Computed values

With DFT-PBEsol, we obtain for the Ti2VCN2 (010) surface (Immm) (8.3-Å-thick slab) a workfunction of 3.42 eV.
Calculations on the (11-20) surface of HfNbW2C3 (R3m) (4.7 Å film) with DFT (r2SCAN) yield a workfunction of 3.83 eV.
Calculations on the Ni2GeSi (010) surface (P21/m) (5.0-Å-thick slab) with DFT-PBEsol yield a workfunction of 4.62 eV.
Calculations on the TiAl3-type NbGa3 (100) surface (9.4-Å-thick slab) with optB86b-vdW yield a workfunction of 4.61 eV.
Experiment gives PtSi (Pnma) a work function of 4.97 eV. With DFT-PBE, we obtain for the orthorhombic platinum silicide (100) surface (8.4-Å-thick slab) a workfunction of 4.90 eV.
Calculations on the (110) surface of MgAg2Al (Fm-3m) (6.9 Å film) with DFT-PBE yield a workfunction of 4.25 eV.
Calculations on the CoNiCu (110) surface (I4mm) (5.3-Å-thick slab) with DFT-PBEsol yield a workfunction of 4.64 eV.
With SCAN, we obtain for Nb substituting for Mo in a sheet of MoSe2 (25% Nb) a workfunction of 5.69 eV.
In the lab, Y2C (R-3m) shows a work function of 2.9 eV (polycrystal, photoelectron spectroscopy). Calculations on the (11-20) surface of Y2C electride (R-3m) (5.3 Å film) with r²SCAN+rVV10 yield a workfunction of 3.05 eV.
With DFT-PBE, we obtain for the (001) surface of TaW6 (C2/m) (7.0 Å film) a workfunction of 3.50 eV.
With DFT-PBEsol, we obtain for the Zr3CN2 (10-10) surface (P-3m1) (8.5-Å-thick slab) a workfunction of 3.63 eV.
Calculations on a slab cut parallel to the (100) plane of GaSn (thickness ≈ 11 Å) with PW91 yield a workfunction of 4.07 eV.